Sr7CaN4 in R3m / GGA-PBEsol / bulk modulus: 28 GPa
ZrTa2SiC2 in P63mc / GGA-PBEsol / energy of formation: -0.7 eV/atom
NaLiTe in F-43m / GGA-PBEsol (remark: without LO-TO splitting) / top optical phonon: 222 cm-1
Y2TeS in R3m / HSE (remark: doubtful: the average over energy may be far from the value at the Fermi level itself, and can even change the other way) / density of states within about 0.2 eV of the Fermi level: 0.137 states/eV per atom
SnPtSSe3 in P3m1 / r²SCAN (remark: doubtful: it includes the strain energy of another functional's geometry) / energy of formation: -0.4 eV/atom
TlSbF4 in C2, under biaxial strain of -1% in the (001) plane / MACE-MPA-0 (machine-learned potential) / volume: 23 Å³/atom; vs lab value: unstrained TlSbF4 (P21/c): volume = 18.04 Å³/atom (diffraction)
Ni3Si in I4/mmm / GGA-PBEsol / density of states within about 0.2 eV of the Fermi level: 0.645 states/eV per atom / mean Fermi velocity: 3.586 10⁵ m/s / Drude plasma energy (mean over directions): 5.235 eV / Drude plasma energy (in the basal plane): 4.321 eV / Drude plasma energy (along c): 6.699 eV / resistivity times mean free path, ρλ (mean over directions): 8.517 10⁻¹⁶ Ω m²
PtSe in P4_2/mmc / r²SCAN / bulk modulus: 119 GPa
PdAuIn2 in P4/mmm, P = 10 GPa / HSE12 / calculated band gap: 0.0 eV
AgIn5Te8 in P-42m / GGA-PBEsol / lowest optical phonon at the zone centre (negative if imaginary): 28.44 cm⁻¹ / mean lattice thermal conductivity at 300 K: 1.568 W/(m K) / lattice thermal conductivity across the c axis at 300 K: 1.816 W/(m K) / lattice thermal conductivity along the c axis at 300 K: 1.072 W/(m K) / mean lattice thermal conductivity at 300 K with a single isotope of each element: 1.579 W/(m K); vs lab value: thermal conductivity = 1.08 W/(m K) (polycrystal, 295 K, laser flash)
In2GaAl2P5 in I-4m2, +2.25% shear strain between [110] and [001] / GFN1-xTB (tight binding) / energy relative to the unstrained cell: 1.464 meV/atom / shear stress: 0.901 GPa
Ba2AuP in Fm-3m / LDA / calculated band gap: 0.5 eV
NaAlPb2O6 in R3 / SCAN / volume: 12 Å³/atom
Ga2Al3N5 in I4/mmm, P = 8 GPa / LAK / calculated band gap: 3.2 eV; vs lab value: Al0.6Ga0.4N (alloy, wurtzite, P63mc): band gap = 4.72 eV (film, 295 K, optical transmission)
Ti3Al in Pmmn / PET-OMat-S (machine-learned potential) / volume: 17 Å³/atom; vs lab value: Ti3Al (P63/mmc): volume = 16.72 Å³/atom (300 K, diffraction)
Hf3Nb3Au2 in R32 / HSE / density of states within about 0.4 eV of the Fermi level: 0.471 states/eV per atom / shear modulus (Hill average): 83.94 GPa / Young's modulus (Hill average): 215.0 GPa / highest zone-centre vibration of the computed cell: 276.9 cm⁻¹ / energy of mixing from Nb3Au and Hf3Au in the Pm-3n structure: -60.19 meV/atom / Poisson's ratio (Hill average): 0.281
HfTiIr6 in Fm-3m / RPA@r2SCAN / energy of formation: -0.8 eV/atom
Zn2Cd3S3Te2 in C2 / r²SCAN / mean distance from Zn to its 4 nearest neighbours: 2.439 Å / mean distance from Cd to its 4 nearest neighbours: 2.684 Å
SiGeO4 in Cc / r2SCAN-L / volume: 15 Å³/atom
Mg4SSe2Te in P-4m2 / GGA-PBEsol / volume: 27 Å³/atom
Na2K3Br5 in C2/m / evGW0@r2SCAN / calculated smallest direct gap: 7.238 eV
Mn2CuSi in P4/mmm / GGA-PBEsol / volume: 12 Å³/atom
HfZrS4 in P2/m / vdW-DF / energy of formation: -1.8 eV/atom
Be2SnSiAs4 in I-4 / PET-OMat-S (machine-learned potential) / bulk modulus: 67 GPa